Simulation summary

scheelite-type barium molybdate; r²SCAN+rVV10; binding energy per atom relative to free atoms 6.06 eV/atom
orthorhombic YTiO3; HSE06 (remark: the highest of several in any direction); zone-center LO phonon frequency 693 cm^-1
Rb3Ti3O(PO4)3(P2O7) (Pca21); r²SCAN0; formation enthalpy -2.8 eV/atom
rock-salt YS (Fm-3m); optB86b-vdW; c33 252 GPa; c44 22.6 GPa; c66 22.6 GPa; vs measured: C44 30 GPa
helvine (Be3Mn4Si3O12S); PBE0; spin moment of manganese 4.11 Bohr magnetons
BaGa2Si2O8 (#15); LDA; optical permittivity ε_opt 2.90
CsErZnSe3 (#63); PBE0 (remark: 4f levels left out); computed smallest direct gap 3.82 eV; vs measured: optical gap 2.56 eV (for the face normal to the 10.9 Å axis, at an unstated temperature, by optical absorption, on a single crystal)
spinel ZnFe2O4 (Fd-3m); r²SCAN+U (remark: without LO-TO splitting); ω_max(Γ) 662 cm^-1; vs measured: highest zone-centre phonon 647 cm⁻¹ (spinel, 300 K, Raman spectroscopy)